Calculations on trigonal Y3GaN4 (space group P3m1) with LDA (remark: doubtful: it includes the strain energy of another functional's geometry) yield a formation enthalpy of -1.70 eV/atom. With PW91, we obtain for rhombohedral SrSc2SnO6 (space group R32) (remark: doubtful: it includes the strain energy of another functional's geometry) a formation enthalpy of -2.81 eV/atom. With r²SCAN+rVV10, we obtain for orthorhombic Hg2SSe (space group Amm2) (remark: doubtful: it includes the strain energy of another functional's geometry) a formation enthalpy of -0.02 eV/atom. With optB88-vdW, we obtain for monoclinic CdSnI4 (space group C2/m) (remark: doubtful: it includes the strain energy of another functional's geometry) a formation enthalpy of -0.89 eV/atom. Calculations on hexagonal TaW2CN2 (space group P-6m2) with PET-OMAD-S (machine-learned potential) yield a formation enthalpy of -0.68 eV/atom. In the lab, HfTiO4 (orthorhombic alpha-PbO2 type, disordered, Pbcn) shows a formation enthalpy of -2034 kJ/mol (powder, 298 K, oxide-melt solution calorimetry with tabulated oxide enthalpies). Calculations on rhombohedral HfTiO4 (space group R-3m) with PBE (remark: doubtful: it includes the strain energy of another functional's geometry) yield a formation enthalpy of -3.13 eV/atom. Calculations on hexagonal Fe2CoNi (space group P-6m2) with SevenNet-0 (machine-learned potential) yield a formation enthalpy of -0.02 eV/atom. Calculations on tetragonal YVCu2Si4 (space group P4mm) with LAK (remark: doubtful: it includes the strain energy of another functional's geometry) yield a formation enthalpy of -0.22 eV/atom. Calculations on monoclinic InAlGa2O6 (space group Cm) with LDA yield a formation enthalpy of -2.31 eV/atom. Calculations on hexagonal InAlGe (space group P6_3/mmc) with PBE (remark: doubtful: it relaxed to a cell whose proportions differ from the given one's by over 8%) yield a formation enthalpy of 0.16 eV/atom. Calculations on orthorhombic HfTa2C3 (space group Cmcm) with LDA (remark: doubtful: it includes the strain energy of another functional's geometry) yield a formation enthalpy of -0.82 eV/atom. With MACE-MPA-0 (machine-learned potential), we obtain for SrZnO2 (space group P4/mmm) a formation enthalpy of -1.90 eV/atom. Calculations on rhombohedral PtPdNi2 (space group R3m) with PET-OMat-S (machine-learned potential) yield a formation enthalpy of 0.01 eV/atom. With TPSS, we obtain for HfNbSi2 (space group R-3m) (remark: doubtful: it includes the strain energy of another functional's geometry) a formation enthalpy of -0.39 eV/atom. Calculations on tetragonal AuAg9InSn (space group P4mm) with PET-OMAD-S (machine-learned potential) yield a formation enthalpy of -0.04 eV/atom. Calculations on WMoC (space group I-4m2) with revTPSS (remark: doubtful: it includes the strain energy of another functional's geometry) yield a formation enthalpy of -0.10 eV/atom. Calculations on orthorhombic Ag3Cu3Sn2 (space group Pmm2) with PBEsol yield a formation enthalpy of 0.02 eV/atom. With rev-vdW-DF2, we obtain for Nb3Pt3SnGeSi2 (space group Pm) a formation enthalpy of -0.40 eV/atom. As measured, SiC (3C, F-43m) has a formation enthalpy of -62.7 kJ/mol (298 K). With SevenNet-0 (machine-learned potential), we obtain for monoclinic SiC (space group Cm) a formation enthalpy of 0.22 eV/atom. Calculations on trigonal RhCu2 (space group P-3m1) with PET-OMat-S (machine-learned potential) yield a formation enthalpy of 0.04 eV/atom. Calculations on tetragonal HfZrSe4 (space group P-4m2) with WC (remark: doubtful: it includes the strain energy of another functional's geometry) yield a formation enthalpy of -1.09 eV/atom. Calculations on tetragonal Ru2NiSi6 (space group I4/mmm) with r²SCAN yield a formation enthalpy of -0.31 eV/atom. Calculations on Sc2Ge3S6 (space group R3m) with LDA yield a formation enthalpy of -1.13 eV/atom. Calculations on hexagonal NaNiO2 (space group P6_3/mmc) with PBEsol yield a formation enthalpy of -0.85 eV/atom.